V<sub>2</sub>YLaO<sub>8</sub> [I-4m2]; PBEsol; average volume per atom: 14.0 Å3/atom
α-Si<sub>3</sub>N<sub>4</sub>, nitrogen-site oxygen (ON) (site 3 of 4), 1/16 substitution; LDA; calculated largest energy gap near the Fermi level: 2.519 eV; calculated energy of the lowest unoccupied state relative to the highest occupied state: 0.000 eV [observed: undoped Si3N4 (P31c): optical gap 5.6 eV (powder, diffuse reflectance edge)]
CaZnO2 [Cmmm]; PBEsol; calculated density: 3.804 g cm⁻³; average nearest-neighbor distance: 2.039 Å; a: 7.869 Å; b-axis length: 8.758 Å; c-axis lattice parameter: 3.483 Å; Ca–neighbour distance averaged over the 4 closest atoms: 2.220 Å
Al<sub>2</sub>MgH<sub>8</sub> [P-3m1], isolated sheet, 1-layer-thick film; HSE06; ionization energy: 8.71 eV
RbO [Immm], (010) surface, 11.9 Å film; PBEsol; ionization energy: 2.53 eV
Pd<sub>2</sub>Se<sub>2</sub>TeS [P2<sub>1</sub>]; revTPSS (remark: doubtful: the cell and its end members may not have kept one structure); alloy formation enthalpy from the Pca21 parent compounds PdSeS and PdSeTe: 37.21 meV atom⁻¹
PtGe<sub>2</sub> [Pnnm], germanium-site arsenic (AsGe), 1/16 substitution; SevenNet-0 (machine-learned potential); substitutional energy: -0.14 eV
TiZrN<sub>2</sub> [Pmmn]; PBE; N(E) within ~0.2 eV of E<sub>F</sub>: 0.337 states/eV per atom